{"formula": "KIBr2", "sg": "Pnma", "xc": "DFT-HSE06", "calculated min. direct gap [eV]": 2.95}
{"formula": "Mo2IBr6", "sg": "Cm", "xc": "DFT-r2SCAN", "maximum local moment m_max [Bohr magnetons]": 1.90, "volume magnetization μ0M [T]": 0.00, "ferromagnetic stabilization energy relative to the lowest competing magnetic order [meV per magnetic atom]": -122}
{"formula": "CrF2", "sg": "P4/nbm", "experimental value": "CrF2 (P21/c): volume 12.96 Å³/atom (diffraction)", "xc": "DFT-PBE", "atomic volume [Å^3/atom]": 19.7}
{"formula": "orthorhombic CaNbO3", "xc": "DFT-r2SCAN", "atomic volume [Å^3/atom]": 12.2}
{"formula": "Rb2YTiCl6", "sg": "P-3m1", "xc": "r2SCAN+U", "ΔEf [eV/atom]": -2.17}
{"formula": "Mo2FeB2", "sg": "P4/mbm", "case": "double counting: fixed, kelvin: 600", "xc": "PBEsol+DMFT at 600 K with a fixed double counting", "magnetic-ion character at the poorer band edge in DMFT, set to 0 if gapless or if a wide band determines the gap [%]": 0.0}
{"formula": "Rb2PdO2", "sg": "Immm", "xc": "DFT-HSE06", "calculated E_gap [eV]": 3.04}
{"formula": "WMo2Br12", "sg": "P-31m", "xc": "r2SCAN+rVV10", "ΔEf [eV/atom]": -0.66}
{"formula": "CsZr2Se6", "sg": "Immm", "xc": "DFT-r2SCAN", "atomic volume [Å^3/atom]": 26.8}
{"formula": "YFe2B2", "sg": "I4/mmm", "xc": "DFT-r2SCAN", "ρ [g/cm³]": 6.19, "decomposition energy (negative if stable) [meV atom⁻¹]": 47, "cohesive energy of the solid [eV/atom]": 5.51, "DOS at EF [per eV per atom]": 0.33}
{"formula": "U2ReIr", "sg": "Pmm2", "xc": "DFT-r2SCAN", "atomic volume [Å^3/atom]": 18.3}
{"formula": "Na2CeHgO4", "sg": "P2/c", "case": "without spin polarization", "xc": "DFT-r2SCAN", "calculated min. direct gap [eV]": 2.32}
{"formula": "Cr4Ru3Pt9", "sg": "I4/mmm", "xc": "DFT-PBE", "atomic volume [Å^3/atom]": 14.6}
{"formula": "Gd15YO20Se4", "sg": "Pm", "xc": "DFT-r2SCAN", "ρ [g/cm³]": 8.02, "decomposition energy (negative if stable) [meV atom⁻¹]": 30, "cohesive energy of the solid [eV/atom]": 6.79}
{"formula": "CdBeTe2", "sg": "I-42d", "xc": "DFT-HSE06", "calculated min. direct gap [eV]": 2.67}
{"formula": "Na5AuBi2", "sg": "C2/m", "xc": "DFT-r2SCAN", "ρ [g/cm³]": 4.99, "decomposition energy (negative if stable) [meV atom⁻¹]": 11, "cohesive energy of the solid [eV/atom]": 2.14}
{"formula": "ZrI2Cl2", "sg": "Cmmm", "xc": "DFT-PBE", "ρ [g/cm³]": 3.46, "decomposition energy (negative if stable) [meV atom⁻¹]": 64, "cohesive energy of the solid [eV/atom]": 3.68}
{"formula": "Hf2Ni3Si4", "sg": "Cmce", "xc": "DFT-PBE", "ρ [g/cm³]": 8.76, "decomposition energy (negative if stable) [meV atom⁻¹]": -14, "cohesive energy of the solid [eV/atom]": 5.78, "DOS at EF [per eV per atom]": 0.38}
{"formula": "Na3LaBr6", "sg": "C2", "xc": "DFT-HSE06", "calculated E_gap [eV]": 5.48}
{"formula": "MnCuP", "sg": "P4222", "xc": "DFT-HSE06", "atomic volume [Å^3/atom]": 15.5}
{"formula": "CaMn2As2", "sg": "P-3m1", "xc": "r2SCAN+rVV10", "maximum local moment m_max [Bohr magnetons]": 4.02, "volume magnetization μ0M [T]": 0.00, "ferromagnetic stabilization energy relative to the lowest competing magnetic order [meV per magnetic atom]": -342}
{"formula": "BaMnF4", "sg": "Cmc21", "experimental value": "Curie-Weiss temperature -40 K", "xc": "r2SCAN+U fit to orders", "spin-wave bandwidth (total-energy mapping method) [meV]": 6, "Curie–Weiss temperature ΘCW from exchange parameters fitted to magnetic orderings [K]": -60, "spin-wave velocity (total-energy mapping) [km/s]": 3.1, "Néel temperature in the mean-field approximation from a fit to the energies of magnetic configurations [K]": 59}
{"formula": "La2ScAlO6", "sg": "C2/m", "xc": "DFT-HSE06", "net magnetization [μB per atom]": 0.00}
{"formula": "Sr2AgSb", "sg": "Fm-3m", "xc": "r2SCAN+rVV10", "net magnetization [μB per atom]": 0.00}
{"formula": "K2SO4", "sg": "C2/m", "experimental value": "K2SO4 (α): density 2.66 g/cm³ (293 K)", "xc": "DFT-PBE", "ρ [g/cm³]": 2.47, "decomposition energy (negative if stable) [meV atom⁻¹]": 30, "cohesive energy of the solid [eV/atom]": 4.31}
{"formula": "ordered Hg0.5Cd0.5O", "sg": "Cm", "xc": "DFT-r2SCAN", "ΔEf [eV/atom]": -0.83}
{"formula": "RbBaAuO2", "sg": "Cmcm", "xc": "DFT-r2SCAN", "bulk modulus [GPa]": 53}
{"formula": "V3Cr2B12", "sg": "P6/mmm", "xc": "DFT-r2SCAN", "bulk modulus [GPa]": 245}
{"formula": "SrSb", "sg": "P-6m2", "xc": "the RPA on formation and cohesion (on PBEsol's orbitals)", "formation energy from exact exchange plus RPA correlation (EXX+RPA) [eV/atom]": -1.07, "E_coh (RPA) [eV/atom]": 3.17}
{"formula": "SrYCo2O6", "sg": "Imm2", "xc": "DFT-r2SCAN", "ρ [g/cm³]": 5.99, "cohesive energy of the solid [eV/atom]": 5.47}
{"formula": "Ca2MnAlO5", "sg": "Ima2", "xc": "r2SCAN+U", "ΔEf [eV/atom]": -3.02}
{"formula": "AgCuF5", "sg": "P-1", "xc": "DFT-r2SCAN", "ΔEf [eV/atom]": -1.53}